Calculated properties

Calculations on SrBi2HfSO5 (space group P1) with MACE-MPA-0 (machine-learned potential) yield a shear modulus (Hill average) of 20.86 GPa, a Young's modulus (Hill average) of 55.11 GPa, a highest zone-centre vibration of the computed cell of 583.5 cm⁻¹, a Poisson's ratio (Hill average) of 0.321, a longitudinal speed of sound in a polycrystal of 3.312 km/s and a transverse speed of sound in a polycrystal of 1.701 km/s.
Calculations on Ga₂Se₅ (space group I4/m, No. 87) with HSE yield a calculated band gap of 2.39 eV.
Calculations on the (100) surface of Au2Zn2Al (space group Cmc21) (8.7 Å film) with GGA-PBEsol yield a surface energy of 1.12 J/m².
With HLE17, we obtain for a neutral O vacancy (Vac(O)) in RbVOBr₄ (space group C2, No. 5) (28 atoms per supercell) a net spin moment of the cell of 2.021 μB and a largest spin moment on one atom of 1.381 μB.
With HSE, we obtain for a (0001) film of Ba (around 14 Å in thickness) (remark: doubtful: this k-mesh is coarse for a metal) a work function of 2.38 eV.
Calculations on HfV (space group Pm-3m) with GGA-PBEsol yield a bulk modulus of 106 GPa.
Calculations on a (110) film of MgRu₂Al₃ (around 9 Å in thickness, indices relative to the ordered structure's axes, outermost Al exchanged for In) with GGA-PBEsol (remark: doubtful) yield a density of states within about 0.2 eV of the Fermi level of 0.672 states/eV per atom.
With LDA, we obtain for TiNi₁₂Sb₃ (space group P4/mmm, No. 123) (remark: doubtful: it includes the strain energy of another functional's geometry) an energy of formation of -0.26 eV per atom.
Calculations on the (100) surface of Ti2NbB4 (space group Immm) (7.6 Å film) with r2SCAN+SOC yield a work function of 3.96 eV.
With TM, we obtain for a (010) film of ordered Sr₀.₅Ca₀.₅Ga (≈8-Å-thick layer, indices in the ordered crystal's lattice basis) a work function of 2.79 eV.
With GGA-PBEsol, we obtain for a neutral As vacancy (V(As)) (4-fold site) in LaCoAs₂ (space group I4/mmm, No. 139) (relative to the pure elements, supercell of 32 atoms) (remark: doubtful: it relaxed to a cell whose proportions differ from the given one's by over 8%) a defect formation energy of 3.97 eV.
Calculations on a Ca₅PdAg₄(101) slab (space group P4/mmm, No. 123) (thickness t = 10.6 Å) with r²SCAN yield a mean distance to the nearest neighbour of 3.012 Å, a distance between the film's outermost nuclei of 10.19 Å and a shortest distance between two atoms of 2.817 Å.
Calculations on a BaPt₄Si₄(100) slab (space group I4/m, No. 87) (thickness t = 8.4 Å) with optPBE-vdW yield a density of states within about 0.2 eV of the Fermi level of 0.347 states/eV per atom.
With GGA-PBEsol, we obtain for a neutral Co vacancy (V(Co)) (6-fold site) in Ba₂La₂Co₄O₁₁ (space group Pmmm, No. 47) (relative to the pure elements, supercell of 38 atoms) a defect formation energy of 1.89 eV.
Calculations on neutral interstitial O (Oᵢ) in ScAl₅N₆ (space group P31m, No. 157) (36 atoms per supercell) with HSE yield a calculated widest gap near the Fermi level of 4.611 eV and a calculated gap between filled and empty levels of 4.611 eV.
Calculations on a KYO₂(11-20) slab (space group P6₃/mmc, No. 194) (thickness t = 8.6 Å) with GGA-PBEsol yield a surface energy of 1.11 J/m².
Calculations on ordered In₀.₂₅Ga₀.₇₅Te₀.₇₅Se₀.₂₅ (space group P3m1, No. 156) with r2SCAN+D3(BJ) yield a lattice constant a of 4.059 Å and a lattice constant c of 17.08 Å.
Calculations on TaTiRu₆ (space group Pmm2, No. 25) with PBEsol+DMFT yield a largest lasting moment of a d shell in the paramagnet of 0.116 μB, a largest instantaneous moment of a d shell of 1.562 μB and a mass enhancement of the quasiparticles of 1.166.
Calculations on Nb₄W₃ (space group C2/m, No. 12) with WC yield a density of states within about 0.4 eV of the Fermi level of 0.772 states/eV per atom.
With HSE12, we obtain for AlPt₁₃Pd₂ (space group P4/mmm, No. 123) (dopants far apart) a density of states within about 0.4 eV of the Fermi level of 0.836 states/eV per atom.
Experiment gives Ba2Cu2CoO2S2 (I4/mmm) an ordered moment of 4.5 μB (for Co, 5 K, powder neutron diffraction). With HSE12, we obtain for Ba₂Cu₂CoO₂S₂ (space group I4/mmm, No. 139) a largest spin moment on one atom of 2.668 μB.
With PET-OMat-S (machine-learned potential), we obtain for Mg₃Y₃LuCo₂ (space group Pm, No. 6) a shear modulus (Hill average) of 24.81 GPa, a Young's modulus (Hill average) of 63.36 GPa, a highest zone-centre vibration of the computed cell of 239.0 cm⁻¹, an energy of mixing from Mg3Y4Co2 and Mg3Lu4Co2 in the P2/m structure of -2.081 meV/atom, a Poisson's ratio (Hill average) of 0.277 and a longitudinal speed of sound in a polycrystal of 4.027 km/s.
With BEEF-vdW, we obtain for a (001) film of Au₃In (~10 Å thick, outermost In replaced by Al) (remark: doubtful) a density of states within about 0.2 eV of the Fermi level of 0.356 states/eV per atom.
With r²SCAN, we obtain for a Si dopant on an O site (Si(O)) in pyrite-type SnO₂ (space group Pa-3, No. 205) (1 out of 16) a substitution energy of 6.10 eV.
With r²SCAN, we obtain for a LaInOSe₂(110) slab (space group Aem2, No. 39) (thickness t = 7.9 Å) an electron affinity of 3.80 eV.
Calculations on Hf8MoW3Pb4 (space group I4/mmm) with PET-OMat-S (machine-learned potential) (remark: doubtful: it relaxed to a cell whose proportions differ from the given one's by over 8%) yield a shear modulus (Hill average) of 34.91 GPa, a Young's modulus (Hill average) of 92.76 GPa, a highest zone-centre vibration of the computed cell of 183.4 cm⁻¹, an energy of mixing from Hf2MoPb and Hf2WPb in the P4/mmm structure of 1.019 meV/atom, a Poisson's ratio (Hill average) of 0.329 and a longitudinal speed of sound in a polycrystal of 3.098 km/s.
With SCAN+rVV10, we obtain for an Ag₂TlAsS₄(010) slab (space group I222, No. 23) (thickness t = 6.8 Å) a calculated smallest direct gap of 1.664 eV.
With optB88-vdW, we obtain for a Li₃NbO₄(100) slab (space group I4/mmm, No. 139) (thickness t = 8.2 Å) a calculated band gap of 2.94 eV.
With r²SCAN, we obtain for the (010) surface of MgCd2O3 (space group Cc) (15.6 Å film) a surface energy of 1.15 J/m².
Calculations on a HfRh₆Al₅(010) slab (space group Cmmm, No. 65) (thickness t = 12.6 Å) with SevenNet-0 (machine-learned potential) yield a surface energy of 1.57 J/m².
With HSE, we obtain for a HfPt₂O₆(11-20) slab (space group P-31m, No. 162) (thickness t = 10.4 Å) a calculated smallest direct gap of 1.621 eV.
Calculations on a W dopant on a Zn site (W(Zn)) (site 2 of 3) in Zn₃Mo₂O₉ (space group P2₁/m, No. 11) (1 out of 6) with GGA-PBEsol (remark: doubtful: the moment doesn't fit the electron count, so bands are partly filled on this k-mesh) yield a net spin moment of the cell of 1.333 μB and a largest spin moment on one atom of 0.659 μB.